[DFT-PBEsol] YGa2Ge2 (I4/mmm): volume per atom = 20 Å³ per atom
[PET-MAD-S 1.6+D3(BJ) (machine-learned potential)] AgCuGa2S2Te2 (C2): volume per atom = 24 Å³ per atom
[DFT-PBEsol] EuGe2-type barium disilicide: volume per atom = 24 Å³ per atom; vs experiment: volume = 25.20 Å³/atom (diffraction)
[PET-MAD-S 1.6 (machine-learned potential)] CF2N2Sr2 (P-3m1): volume per atom = 17 Å³ per atom
[PET-OMat-S (machine-learned potential)] BiO2Y2 (I4/mmm), uniaxially strained by +1.5% along [100]: volume per atom = 21 Å³ per atom
[PET-OMat-S (machine-learned potential)] AgP2Sr2Zn (P-6m2): volume per atom = 23 Å³ per atom
[SevenNet-l3i5 (machine-learned potential)] Ba2SiS4 (P21/m): volume per atom = 28 Å³ per atom
[HSE06+D3] phosphonium bromide (PH4Br) (P4/nmm): volume per atom = 13 Å³ per atom